DFT results

Calculations on a (110) thin film of ZnS (approximately 10 Å thick) with HSE06+D3(BJ) yield a calculated band gap of 3.66 eV.

With GGA-PBEsol, we obtain for a (100) thin film of MgSiO3 (approximately 12 Å thick, indexed in the ordered unit cell, with Se on the outermost O sites) a calculated band gap of 0.71 eV.

With GGA-PBEsol, we obtain for the Pb2SnSe3 (11-20) surface (space group P-3m1) (8.6 Å slab) a calculated band gap of 0.71 eV. As measured, Pb2SnSe3 (alloy, Fm-3m) has a band gap of 0.1 eV (film, doped, 2 K, infrared Landau-level magneto-spectroscopy).

Calculations on the Cd2STe (11-20) surface (space group R3m) (8.9 Å slab) with GGA-PBEsol yield a calculated band gap of 1.33 eV.